First-principles data

According to hybrid DFT (HSE06), dititanium nitride (R$\bar{3}$m) (remark: without LO-TO splitting) has a highest phonon wavenumber at q = 0 (without LO–TO splitting) of 638 cm⁻¹.
According to DFT (LDA), ordered Mg$_{0.5}$Zn$_{0.5}$Te (P$\bar{4}$m2) (-1.5% isotropic strain within the (001) plane) has an energy difference ΔE with respect to the unstrained lattice of 2.378 meV per atom and an average in-plane stress (σ$_{xx}$ + σ$_{yy}$)/2 (tensile > 0) of -0.861 GPa.
At the r2SCANh level, aluminum vanadate (P2/c) shows a calculated lowest direct bandgap of 2.621 eV.
According to HLE17, InAl$_{4}$BP$_{6}$ (P3m1) has a calculated band-gap energy of 0.60 eV.
According to r2SCAN+rVV10, Mo2SSeTe2 (R3m) (-1.2% biaxial strain in the (0001) plane) has a calculated lowest direct bandgap of 1.138 eV.
At the PBEsol on HSE06 bands + spin-orbit coupling level, Ba2AuP (R3m) shows an electron mobility (directional average, 300 K) of 89.80 cm²/(V s), a mobility of electrons within the basal plane at T = 300 K of 94.20 cm²/(V s) and a μ$_{e}$,∥c (300 K) of 80.99 cm²/(V s).
According to DFT-PBEsol, Cu$_{3}$Ni (Pmm2) (at the lattice parameters of Cu$_{3}$Al) has an e-ph coupling constant of 0.125 and an electron mean free path (EMFP) at 300 K of 21.45 nm.
According to MACE-MPA-0 (machine-learned potential), TiNbAu (P4/nmm) (ε_[100] = +1.6%, uniaxial) has a wavenumber of the lowest-lying optical phonon at the Brillouin zone centre (negative if imaginary) of 76.11 cm⁻¹.
At the hybrid DFT (HSE06) level, Cs$_{2}$TaSBr$_{5}$ (I4mm) shows a calculated lowest direct bandgap of 2.952 eV.
According to hybrid DFT (HSE06), MgNi2In (P4/mmm) has a calculated band-gap energy of 0.00 eV.
At the HSE12 level, lithium aluminum disulfide (P3m1) shows a calculated band-gap energy of 4.10 eV.
At the DFT (r2SCAN) level, rutile germanium dioxide (P4$_{2}$/mnm) (+3% shear, axes [001] and [110]) shows a wavenumber of the lowest-lying optical phonon at the Brillouin zone centre (negative if imaginary) of 166.5 cm⁻¹, an orientationally averaged electronic relative permittivity ε$_{r}$,∞ of 4.012 and a mean long-wavelength refractive index of 2.003. When unstrained GeO2 (P42/mnm) is measured, the electronic permittivity is 4.1 (in the basal plane). When unstrained GeO2 (tetragonal, rutile, P42/mnm) is measured, the refractive index is 2.05.
At the PET-MAD-S 1.6 (machine-learned potential) level, ordered Zr$_{0.25}$Hf$_{0.75}$N (I4/mmm) shows a wavenumber of the lowest-lying optical phonon at the Brillouin zone centre (negative if imaginary) of 117.2 cm⁻¹.
At the WC level, Al$_{3}$As$_{2}$Sb (P3m1) shows a direction-averaged hole mass m$_{h}$ (harmonic mean) of 0.218 m_0.
At the DFT (LDA) level, WC-type molybdenum phosphide shows a density of states N(E) averaged over approximately E$_{F}$ ± 0.2 eV of 0.382 states/eV per atom and an average v$_{F}$ of 6.342 10⁵ m/s.
According to hybrid DFT (HSE06), Ti$_{2}$V$_{3}$S$_{4}$Se$_{6}$ (P3m1) (at the lattice parameters of Ti$_{2}$Sn$_{3}$S$_{4}$Se$_{6}$) has a net magnetization of 0.20 Bohr magnetons per atom.
According to MACE-MPA-0 (machine-learned potential), ordered W$_{0.4}$Mo$_{0.6}$C (P$\bar{6}$m2) has a polycrystalline shear modulus in the Voigt-Reuss-Hill approximation of 187.9 GPa, a Young's modulus (Voigt–Reuss–Hill average) of 489.9 GPa, a C$_{11}$ of 657.6 GPa, a C$_{12}$ of 254.2 GPa, a C$_{13}$ of 273.1 GPa and a C$_{33}$ of 846.2 GPa.
At the hybrid DFT (HSE06) level, ZnMoN2 (P63/mmc) (+1.5% biaxial strain in the (10-10) plane, other dimensions held) shows a wavenumber of the lowest-lying optical phonon at the Brillouin zone centre (negative if imaginary) of 55.74 cm⁻¹.
According to hybrid DFT (HSE06), ZrFeRhGa (F$\bar{4}$3m) has a Hill-averaged Poisson ratio of 0.248, a longitudinal sound velocity v$_{l}$ (polycrystalline) of 6.189 km/s, an isotropic aggregate V$_{S}$ of 3.581 km/s and a θ$_{D}$ from the mean sound velocity of 485.1 K.
According to DFT (LDA), ordered Mg$_{0.25}$Cd$_{0.75}$S (P3m1) (ε_[0001] = +1.5%, uniaxial) has a volume per atom of 23.7 Å3/atom.
According to TM, Mo$_{2}$RuCu (P4mm) (remark: doubtful: it includes the strain energy of another functional's geometry) has a ΔH$_{f}$ of 0.22 eV per atom.
At the DFT-PBEsol level, MnFeGa$_{2}$ (P4/mmm) shows a density of states N(E) averaged over approximately E$_{F}$ ± 0.4 eV of 0.724 states/eV per atom, a spin polarisation in the vicinity of the Fermi level of -53.22 % and a largest atomic spin magnetic moment of 2.467 μB.
At the DFT (r2SCAN) level, Cu2HgGeS2Te2 (Fmm2) (+0.8% biaxial strain in the (010) plane) shows a wavenumber of the lowest-lying optical phonon at the Brillouin zone centre (negative if imaginary) of 13.05 cm⁻¹.
According to vdW-DF3-opt1, HfZr3Au2 (P4mm) has a ΔH$_{f}$ of -0.45 eV per atom.
At the PET-OMat-S (machine-learned potential) level, HfMo$_{5}$Ga$_{2}$ (P$\bar{4}$m2) shows a volume per atom of 16.0 Å3/atom.
According to DFT (r2SCAN), MgGeN2O8 (C2/m) has a ⟨d⟩ from the N site to its 4 NNs of 1.398 Å.
According to DFT (r2SCAN), BaNbBiO6 (P312) has a calculated band-gap energy of 1.83 eV.
According to HSEsol, InBN$_{2}$ (P$\bar{4}$m2) (at a pressure of 4.5 GPa) has a calculated band-gap energy of 2.02 eV.
According to DFT-PBEsol, Sr2AsCl (R-3m) (+3% biaxial strain in the (0001) plane) has a volume per atom of 30.9 Å3/atom.
At the DFT (r2SCAN) level, BeGeN2 (I-42d) (+1.6% biaxial strain in the (100) plane, other dimensions held) shows a mean nearest-neighbour distance of 1.817 Å, a minimum distance from Be to its nearest neighbors of 1.797 Å and a longest Be–neighbour distance in the first coordination sphere of 1.799 Å.
At the rVV10 level, ordered GaTe$_{0.5}$S$_{0.5}$ (P$\bar{3}$m1) shows a volume per atom of 26.9 Å3/atom.
At the PBEsol+SOC level, Fe4AsP (Imma) (remark: not the ground state) shows a density of states N(E) averaged over approximately E$_{F}$ ± 0.4 eV of 1.026 states/eV per atom, a largest atomic spin magnetic moment of 1.828 μB and a maximum on-site orbital magnetic moment (absolute value) of 0.060 μB.